Task: estimate the r2SCAN result for NiAs-type NiSb.
Answer: resistivity times mean free path, ρλ (in the basal plane) 9.839 10⁻¹⁶ Ω m² and resistivity times mean free path, ρλ (along c) 10.35 10⁻¹⁶ Ω m²

Q: What does PBEsol give for rhombohedral RbN3 in No. 166?
A: The mean electron effective mass is 0.97 electron masses.

Task: estimate the PBEsol result for BeAl2Rh3 in P-3m1.
Answer: formation energy -0.96 eV per atom

Q: What does LDA give for tetragonal ZnInGaSe4 in No. 82?
A: The elastic constant C33 is 62.46 GPa, the elastic constant C44 is 29.92 GPa, the highest zone-centre vibration of the computed cell is 259.6 cm⁻¹, the energy of mixing from ZnIn2Se4 and ZnGa2Se4 in the I-4 structure is 0.969 meV/atom, the Poisson's ratio (Hill average) is 0.273 and the longitudinal speed of sound in a polycrystal is 3.711 km/s.

Task: estimate the r2SCAN result for trigonal Nb2Mo in No. 164 (remark: without LO-TO splitting).
Answer: highest zone-center phonon frequency 199 cm⁻¹

Task: estimate the PBE+D3(BJ) result for brucite (MgH2O2) (+2% biaxial strain in the (0001) plane).
Answer: calculated band gap 4.43 eV

Task: estimate the HSE06 result for B1 RbI (at 4 GPa).
Answer: calculated band gap 5.53 eV
Experiment gives RbI (rocksalt, Fm-3m) at ambient pressure a band gap of 6.1 eV.

Q: What does PBE give for rock-salt LiBr in Fm-3m?
A: The volume is 20.9 Å³ per atom.
Experiment gives it a volume of 20.81 Å³/atom (diffraction).